Calculated properties

## orthorhombic Ni3Fe4Mn in No. 25
HSEsol results
remark: doubtful: the cell isn't fully relaxed
magnetic moment: 2.39 μB per atom

## Ca3NiMnO6 in R-3c, -1.2% biaxial strain in the (11-20) plane
HSE06 results
remark: not the ground state
magnetic moment: 0.45 μB per atom

## CrTi2SiC4 in P3m1
WC results
magnetic moment: 0.25 μB per atom

## tetragonal VBAsO in No. 129
SCAN+rVV10 results
magnetic moment: 0.67 μB per atom

## Ce2PdPt5Al4 in Cmmm, on the lattice of Ca2PdPt5Al4
PBEsol results
magnetic moment: 0.13 μB per atom

## monoclinic H4CrO2Cl2 in No. 12, uud state
HSE06 results
magnetic moment: 0.15 μB per atom

## trigonal Pt6MnTiSc4 in No. 164, fixed Sc4TiMnNi6 cell
BEEF-vdW results
magnetic moment: 0.23 μB per atom

## tetragonal CoKF3 in No. 123
r2SCAN results
magnetic moment: 0.00 μB per atom

## tetragonal NiPt2Y in No. 123
PBEsol results
magnetic moment: 0.08 μB per atom

## triclinic C8H28F6N2O4V2 in No. 2, external pressure of 0.5 GPa
r2SCAN+D3(BJ)+SOC results
magnetic moment: 0.04 μB per atom

## tetragonal Rh2CoFe5 in No. 139, -2.25% (001) biaxial strain, out-of-plane dimension fixed
HSE06 results
magnetic moment: 2.39 μB per atom

## trigonal Tm2O2S in No. 164
r2SCAN results
magnetic moment: 0.80 μB per atom

## tetragonal Cu8Ni2RuCo in No. 139
PBEsol results
magnetic moment: 0.23 μB per atom

## ScVTa2O8 in P2
WC results
magnetic moment: 0.17 μB per atom

## trigonal MnSe in No. 164, (0001) in-plane biaxial strain of +2%
LDA results
magnetic moment: 0.00 μB per atom

## Fe4PtPd in F-43m, spins up-up-down-down
WC results
magnetic moment: 0.00 μB per atom

## tetragonal RhGdP in No. 109
HSE12s results
magnetic moment: 2.37 μB per atom

## trigonal PdCo in No. 156
optB88-vdW results
magnetic moment: 1.01 μB per atom
experiment: PdCo (alloy, Fm-3m): saturation moment per atom = 1.165 μB (magnetic induction)

## Ba2RuCdO6 in Fm-3m
HSE06 results
magnetic moment: 0.20 μB per atom

## rhombohedral MnKBr6 in No. 148
PBEsol results
magnetic moment: 0.39 μB per atom

## Sr3Fe2O4Cl2 in I4/mmm
PBEsol results
magnetic moment: 0.58 μB per atom

## AlB2-type MnB2
HSE06 results
remark: not the ground state; doubtful: it relaxed to a cell whose proportions differ from the given one's by over 8%
magnetic moment: 1.32 μB per atom
experiment: saturation moment per atom = 0.0833 μB (AlB2 type, bulk magnetic measurements)

## monoclinic CuSr2Sb2O8 in No. 12, fixed Sr2CuP2O8 cell
r2SCAN results
remark: doubtful: two programs disagree under PBEsol
magnetic moment: 0.08 μB per atom

## orthorhombic CuAgPtCo in No. 25, fixed CoNiAgCu cell
r2SCAN+rVV10 results
magnetic moment: 0.52 μB per atom

## cubic Co4N in No. 221
PBEsol+SOC results
magnetic moment: 1.24 μB per atom

## stannite-type CuMn2InSe4 in I-42m, +1% uniaxial strain along [110], other dimensions held
PBEsol results
magnetic moment: 0.00 μB per atom

## tetragonal Ag3Ni2 in No. 139
r2SCAN results
magnetic moment: 0.24 μB per atom

## tetragonal PdFeAs in No. 129
r2SCAN-L results
magnetic moment: 0.36 μB per atom

## rhombohedral Ni9Y2Mg in No. 160, (10-10) in-plane biaxial strain of -1.5%
r2SCAN results
magnetic moment: 0.22 μB per atom

## tetragonal Ga5IrFe4 in No. 123
MS-B86bl results
magnetic moment: 0.25 μB per atom

## PuOs2Si2 in I4/mmm
mBEEF results
magnetic moment: 1.04 μB per atom

## orthorhombic V2CaO5 in No. 59
HSE06 results
remark: not the ground state
magnetic moment: 0.25 μB per atom